| formula | space group | case | method | theoretical E_gap [eV] | measured |
|---|---|---|---|---|---|
| V2AgO6 | P-1 | (100) surface, 10.4 Å film | HISS | 2.40 | - |
| Nb6 Ti2 Zr1(010) slab | C2/m | slab thickness = 4.6 Å | DFT-HSE06 | 0.00 | - |
| digallium pentatelluride | C2/m | two-dimensional structure, 2-layer slab | r2SCAN+D4 | 0.90 | Ga2Te5 (I4/m): smallest direct gap 1.36 eV (film, optical absorption corrected for scattering) |
| Pt2 Ru1 Sc3(110) slab | P4/mmm | slab thickness = 7.0 Å | optPBE-vdW | 0.00 | - |
| Ag2 F10 Mg1 Zn3 | Cm | - | DFT-HSE06 | 3.68 | - |
| S2 Sc3(112̄0) slab | R3̄m | slab thickness = 3.6 Å | DFT-HSE06 | 0.00 | - |
| Cu1 Hf1 Pd1(110) slab | I4mm | slab thickness = 14.3 Å | HISS | 0.00 | - |
| Mg2 S5 Se1 Zn4 | P1 | - | SOGGA11-X | 5.45 | - |
| Au2 Cu1 Sn3(112̄0) slab | P6₃22 | slab thickness = 11.1 Å | DFT-r2SCAN | 0.00 | - |
| O5 Sc4 | I4/m | - | DFT-HSE06 | 0.00 | - |
| hafnium indium carbide(112̄0) slab | R3m | slab thickness = 8.2 Å | vdW-DF | 0.00 | bulk Hf2InC (211 MAX phase, P63/mmc): band gap 0 eV (a metal, no gap) |
| Mo1 Ru3 Si2 | - | slab cut parallel to the (110) plane, approximately 8 Å thick, indexed in the ordered unit cell, with Ni on the outermost Ru sites | DFT-r2SCAN | 0.00 | - |
| PdTl2F6 | Fm-3m | (110) surface, 6.0 Å film | HSE03 | 3.65 | - |
| PtSSe | R-3m | sheet, 4 layers | HSE06+D3 | 1.05 | - |
| As3 Bi1 Pd4(010) slab | Imm2 | slab thickness = 6.0 Å | HSE12s | 0.00 | - |
| Co3 Fe2 Pt4(001) slab | C2/m | slab thickness = 22.5 Å | DFT-PBEsol | 0.00 | - |
| strontium telluride(101̄0) slab | P6₃/mmc | slab thickness = 4.0 Å | GLLB-SC | 3.81 | bulk SrTe (Fm-3m): smallest direct gap 3.6 eV (optical spectroscopy) |
| Ca1 Mg3 N6 Nb2 | P1 | - | DFT-PBEsol | 1.25 | - |
| Ba1 Ca1 Sn1(001) slab | Pnma | slab thickness = 14.3 Å | HSE03 | 0.55 | - |
| As2 Ca1 O8 Sr2 | R3̄m | - | DFT-HSE06 | 6.03 | - |
| Pd3 Ta1 | - | slab cut parallel to the (101̄0) plane, ~14 Å thick ({10-10} of the parent hexagonal lattice), outermost Pd replaced by Pt | DFT-HSE06 | 0.00 | - |
| La1 Mg1 Ni2 P2(112̄0) slab | P3̄m1 | slab thickness = 5.9 Å | DFT-HSE06 | 0.00 | - |
| Sr2ZnGeN | P21/m | (010) surface, 9.4 Å film | optB88-vdW | 0.00 | - |
| TiV5 | - | (110) film, about 14 Å thick ({211} on the underlying cubic axes), with Nb for the outermost V | DFT (LDA) | 0.00 | - |
| Hf3Rh2PdAl3 | P-62m | (10-10) surface, 18.5 Å film | DFT-r2SCAN | 0.00 | - |
| C4 Cu4 Lu3 Y1 | I4̄2m | - | vdW-DF | 0.00 | - |
| Al2 La3 Mg1(110) slab | P4/mmm | slab thickness = 5.3 Å | DFT-HSE06 | 0.00 | - |
| Ca8RhAg2 | C2/m | (110) surface, 10.0 Å film | DFT-HSE06 | 0.00 | - |
| Si4 Ti2 V3 | P2₁/c | - | TM | 0.00 | - |
| HfZrH4S4 | C2/m | - | DSH | 2.50 | - |
| ordered Sn₀.₅Si₀.₃Ge₀.₂ | Cm | - | mBEEF | 0.00 | - |
| Al1 Co1 Ir1 Mn1 | F4̄3m | - | MGGAC | 0.00 | - |